DFT results

Formula  Space group  System  Theory  Remark  Result  measured
ordered WS<sub>1.5</sub>Te<sub>0.5</sub>  R3m, No. 160  -  DFT (LDA)  -  calculated widest gap near the Fermi level 0.389 eV; calculated gap between filled and empty levels 0.389 eV  -
tetragonal NbKO<sub>3</sub>  -  W-on-Nb substitution (W<sub>Nb</sub>), 25% W-doped, under +2.25% (001) epitaxial strain  DFT-PBEsol  -  calculated widest gap near the Fermi level 1.455 eV; calculated gap between filled and empty levels 0.000 eV  -
MgZnO2  P3m1  -  DFT (LDA)  -  calculated widest gap near the Fermi level 1.552 eV; calculated gap between filled and empty levels 1.552 eV  MgZnO2 (alloy, P63mc): band gap 4.5 eV (film)
SnHfSi<sub>2</sub>O<sub>8</sub>  Cmm2, No. 35  Cl-on-O substitution (Cl<sub>O</sub>) (site 4 of 4), 1-in-16 replacement  DFT-PBE  -  calculated widest gap near the Fermi level 0.991 eV; calculated gap between filled and empty levels 0.000 eV  -
ordered W<sub>0.5</sub>Mo<sub>0.5</sub>S<sub>1.5</sub>Se<sub>0.5</sub>  P3m1, No. 156  -  DFT (LDA)  -  calculated widest gap near the Fermi level 0.664 eV; calculated gap between filled and empty levels 0.664 eV  -
Mo4SSe7  P3m1  As substituting for Se (site 3 of 7), 1 in 21  GFN1-xTB (tight binding)  -  calculated widest gap near the Fermi level 0.429 eV; calculated gap between filled and empty levels 0.000 eV  -
tetragonal scheelite VBiO<sub>4</sub>  I4<sub>1</sub>/a, No. 88  Hf-on-Bi substitution (Hf<sub>Bi</sub>), 1-in-4 replacement  PBEsol+U  -  calculated widest gap near the Fermi level 0.897 eV; calculated gap between filled and empty levels 0.848 eV  -
SnHfSSe<sub>3</sub>  P3m1, No. 156  -  DFT (LDA)  -  calculated widest gap near the Fermi level 0.342 eV; calculated gap between filled and empty levels 0.342 eV  -
scandium aluminum oxide (ScAlO<sub>3</sub>)  R-3, No. 148  neutral Sc vacancy (V<sub>Sc</sub>), periodic cell with 40 atoms  HSEsol  -  calculated widest gap near the Fermi level 5.077 eV; calculated gap between filled and empty levels 0.327 eV; net spin moment of the cell 3 μB; largest spin moment on one atom 0.578 μB  -
hedenbergite (FeCaSi<sub>2</sub>O<sub>6</sub>)  -  N-on-O substitution (N<sub>O</sub>) (site 1 of 3), 8.33% N substitution  HSEsol  doubtful  calculated widest gap near the Fermi level 1.845 eV  -
wurtzite ZnTe  P6<sub>3</sub>mc, No. 186  -  DFT-PBEsol  -  calculated widest gap near the Fermi level 1.264 eV; calculated gap between filled and empty levels 1.264 eV  ZnTe (P63mc): band gap 2.3 eV (nanostructure, micro-photoluminescence of single nanowires at room temperature)
β-InSe  -  neutral In vacancy (V<sub>In</sub>), periodic cell with 32 atoms  PBE+D3(BJ)  -  calculated widest gap near the Fermi level 0.221 eV  undoped InSe (P63/mmc): band gap 1.27 eV (300 K, optical absorption)
ordered In<sub>0.5</sub>Al<sub>0.5</sub>N  Cm, No. 8  -  PBE0  -  calculated widest gap near the Fermi level 2.967 eV; calculated gap between filled and empty levels 2.967 eV  In0.5Al0.5N (alloy, wurtzite, P63mc): optical gap 2.56 eV (film, sputtered on sapphire, degenerate n-type 10^20-10^21 cm-3, Burstein-Moss shifted)
indium aluminum oxide (InAlO<sub>3</sub>)  R32, No. 155  neutral native O interstitial (O<sub>i</sub>), periodic cell with 40 atoms  HSE06@PBE  -  calculated widest gap near the Fermi level 4.140 eV; calculated gap between filled and empty levels 4.140 eV  -
SiC  I-4m2, No. 119  +1% biaxial strain in the (001) plane  DFT-HSE06  -  calculated widest gap near the Fermi level 2.102 eV; calculated gap between filled and empty levels 2.102 eV  unstrained SiC (6H): band gap 3.0 eV (indirect, approximate)
Si4C3Ge  I-42m  P substituting for C (site 1 of 2), 1 in 12  rSCAN  -  calculated widest gap near the Fermi level 0.396 eV; calculated gap between filled and empty levels 0.000 eV  -
scandium zinc indium oxide (ScZnInO<sub>4</sub>)  R3m, No. 160  Ga-on-Zn substitution (Ga<sub>Zn</sub>), 1-in-4 replacement  DFT-HSE06  -  calculated widest gap near the Fermi level 3.162 eV; calculated gap between filled and empty levels 0.000 eV  -
hafnium tin oxide (HfSn<sub>3</sub>O<sub>8</sub>)  Pmmm, No. 47  -  DFT (LDA)  -  calculated widest gap near the Fermi level 1.561 eV; calculated gap between filled and empty levels 1.561 eV  -
Ge<sub>2</sub>PBr  -  sheet, in-plane strain ε<sub>xx</sub> = ε<sub>yy</sub> = +2%  HSE06@PBE  -  calculated widest gap near the Fermi level 1.461 eV; calculated gap between filled and empty levels 1.461 eV  -
baddeleyite (ZrO<sub>2</sub>)  -  Nb-on-Zr substitution (Nb<sub>Zr</sub>), 25% Nb substitution  DFT (LDA)  doubtful: the moment doesn't fit the electron count, so bands are partly filled on this k-mesh  calculated widest gap near the Fermi level 2.959 eV; calculated gap between filled and empty levels 0.000 eV  undoped ZrO2 (P21/c): band gap 5.5 eV
zinc blende BP  F-43m, No. 216  -  DFT-HSE06  -  calculated widest gap near the Fermi level 1.991 eV; calculated gap between filled and empty levels 1.991 eV  band gap 2.0 eV (zinc blende)
ordered MoSe<sub>0.5</sub>Te<sub>1.5</sub>  P3m1, No. 156  As-on-Te substitution (As<sub>Te</sub>) (site 6 of 6), 1-in-18 replacement  DFT-r2SCAN  -  calculated widest gap near the Fermi level 0.205 eV; calculated gap between filled and empty levels 0.000 eV  -
KLaO2  R-3m  Zr substituting for La, 14.3% Zr  DFT-r2SCAN  -  calculated widest gap near the Fermi level 4.200 eV; calculated gap between filled and empty levels 0.000 eV  -
vacancy-ordered double perovskite PdRb<sub>2</sub>Cl<sub>6</sub>  -  -  HSE06@PBE  -  calculated widest gap near the Fermi level 2.470 eV; calculated gap between filled and empty levels 2.470 eV  -
ordered Ga<sub>0.5</sub>Al<sub>0.5</sub>P<sub>0.5</sub>As<sub>0.5</sub>  Pmm2, No. 25  In-on-Al substitution (In<sub>Al</sub>), 1-in-8 replacement  WC  -  calculated widest gap near the Fermi level 1.141 eV; calculated gap between filled and empty levels 1.141 eV  -
zinc blende AlAs  F-43m, No. 216  neutral Al vacancy (V<sub>Al</sub>), periodic cell with 54 atoms  PBE0  doubtful  calculated widest gap near the Fermi level 1.528 eV; net spin moment of the cell 3 μB  undoped AlAs (F-43m): band gap 2.17 eV (300 K)
SnSi2  C2/m  -  RPBE  doubtful: the k-points may have missed a band edge, or a crossing of bands  calculated widest gap near the Fermi level 0.341 eV; calculated gap between filled and empty levels 0.341 eV  -
AuSbV2O7  C2  -  DFT-PBE  -  calculated widest gap near the Fermi level 1.883 eV; calculated gap between filled and empty levels 1.883 eV  -
Al<sub>2</sub>Ga<sub>3</sub>NP<sub>4</sub>  Cm, No. 8  neutral antisite N on the Al sublattice (N<sub>Al</sub>) (next to 4 P), periodic cell with 30 atoms  DFT-HSE06  -  calculated widest gap near the Fermi level 0.844 eV; calculated gap between filled and empty levels 0.844 eV  -
Ba3MgNb2O9  P-3m1  -  vdW-DF-cx  -  calculated widest gap near the Fermi level 2.748 eV; calculated gap between filled and empty levels 2.748 eV  -
ordered Mg<sub>0.25</sub>Zn<sub>0.75</sub>O  P3m1, No. 156  -  HSEsol  -  calculated widest gap near the Fermi level 2.766 eV; calculated gap between filled and empty levels 2.766 eV  Mg0.25Zn0.75O (alloy, wurtzite, P63mc): band gap 3.8 eV (film, 300 K, optical absorption)
pyrochlore Ti<sub>2</sub>La<sub>2</sub>O<sub>7</sub>  -  neutral Li in an interstitial position (Li<sub>i</sub>), periodic cell with 44 atoms  B3LYP  -  calculated widest gap near the Fermi level 3.645 eV; calculated gap between filled and empty levels 1.156 eV; net spin moment of the cell 1 μB; largest spin moment on one atom 0.592 μB  undoped Ti2La2O7 (monoclinic perovskite, P21): band gap 3.8 eV